DFT results

* SrMn7O12 (Im-3, #204): HSEsol largest spin moment on one atom 3.864 μB
* VW3O8 (Immm, #71), -3.6% axial strain along [001] at fixed cross-section: HSE06 largest spin moment on one atom 1.786 μB
* MgMnO2 (P2_1/m, #11), [100], [010] shear strain component = +2.25%: PBEsol largest spin moment on one atom 4.307 μB, energy relative to the unstrained cell 1.134 meV/atom, shear stress 1.621 GPa
* Cs2ReF6 (P-3m1, #164), under biaxial strain of -1.5% in the (0001) plane: r2SCAN largest spin moment on one atom 2.566 μB, energy relative to the unstrained cell 1.760 meV/atom, mean in-plane stress, positive in tension -0.765 GPa
* C12H11Cl3CoN6 (P-1, #2), under 0.5 GPa: OFR2 largest spin moment on one atom 2.469 μB
* Na2LiFeH6 (P-3m1, #164), up-up-down spin configuration: HSE06 largest spin moment on one atom 1.147 μB
* ZrVSnS6 (P3m1): r2SCAN+rVV10 largest spin moment on one atom 1.359 μB
* BaAl2V2O8 (P-3, #147): r2SCAN largest spin moment on one atom 0.982 μB
* BaEr2NiO5 (Immm, #71): HSE06 largest spin moment on one atom 2.974 μB [experiment: ordered moment = 7.9 μB (for Er, 4 K, neutron powder diffraction)]
* RuF2Cl2 (Cmmm): HSE06 (remark: not the ground state) largest spin moment on one atom 1.328 μB
* Au7AgCoSn3 (Imm2, #44): HISS largest spin moment on one atom 1.972 μB
* Ca2NiO4 (Fd-3m, #227), at the lattice parameters of Sr2NiO4: HSE06 largest spin moment on one atom 2.044 μB
* TlInMnSnI6 (R3, #146): HSE06 largest spin moment on one atom 4.545 μB
* K2PbMnV2O8 (P-3m1, #164), at the lattice parameters of K2BaMnV2O8: HSE06 largest spin moment on one atom 4.584 μB
* NbCrSe5 (P2_1/m, #11): HSE06 largest spin moment on one atom 3.101 μB
* Co2PdSiO4 (Fmm2), +3% biaxial strain in the (001) plane: mBEEF largest spin moment on one atom 2.532 μB, energy relative to the unstrained cell 8.235 meV/atom, mean in-plane stress, positive in tension 4.104 GPa
* MgZnV2O6 (Amm2, #38), parallel magnetic moments: r2SCAN largest spin moment on one atom 1.036 μB
* NiWO4 (P2/c, #13), under biaxial strain of +2% in the (010) plane: vdW-DF2 largest spin moment on one atom 1.579 μB, median energy of the optical transitions 4.154 eV, energy relative to the unstrained cell 6.411 meV/atom, mean in-plane stress, positive in tension 4.514 GPa [experiment: unstrained NiWO4 (P2/c): ordered moment = 2.25 μB (single crystal, for Ni, single-crystal neutron diffraction)]
* CsRb2MnO4 (I-4, #82), at the lattice parameters of CsRb2ReO4: PBEsol+U largest spin moment on one atom 1.875 μB
* Sc2FeVO6 (R3, #146): r2SCAN largest spin moment on one atom 3.809 μB
* UNCl (P4/nmm, #129): OFR2 largest spin moment on one atom 1.943 μB
* Ba2MnB2O6 (C2/m), spins ferromagnetic: DD-RSH-CAM largest spin moment on one atom 4.687 μB
* Cu2Ni2TeO6 (C2/m): HSE06 largest spin moment on one atom 1.718 μB
* BaCaMnO4 (Fmm2, #42): r2SCAN largest spin moment on one atom 2.741 μB
* Ni4ZnO8 (R-3m): HSE06 largest spin moment on one atom 1.705 μB
* Gd2MoO6 (I-42m, #121), under 12 GPa: r2SCAN largest spin moment on one atom 6.746 μB
* CrZn (P4/nmm, #129), parallel magnetic moments: PBEsol largest spin moment on one atom 0.000 μB, density of states within about 0.4 eV of the Fermi level 0.691 states/eV per atom
* PbMnZnF6 (P312, #149): PBEsol largest spin moment on one atom 4.536 μB, magnetocrystalline anisotropy (positive for an easy axis) -0.009 meV/atom, magnetocrystalline anisotropy per volume (positive for an easy axis) -0.099 MJ/m³, orbital moment of the most magnetic element 0.001 μB
* Fe2S3 (P2_1/m, #11): HSE06 (remark: doubtful: it relaxed to a cell whose proportions differ from the given one's by over 8%) largest spin moment on one atom 1.259 μB, energy relative to the C2/m structure 97.01 meV/atom
* KMoBr6 (R-3m, #166), at the lattice parameters of RbMoBr6: MS0 largest spin moment on one atom 0.932 μB
* C10H24N2NiO6 (C2, #5), under 4 GPa: optB86b-vdW+U largest spin moment on one atom 1.789 μB
* Cr3Au (Pm-3n, #223), at the lattice parameters of V3Au: r2SCAN largest spin moment on one atom 0.988 μB, Poisson's ratio (Hill average) 0.252, longitudinal speed of sound in a polycrystal 5.247 km/s, transverse speed of sound in a polycrystal 3.023 km/s, elastic Debye temperature 413.0 K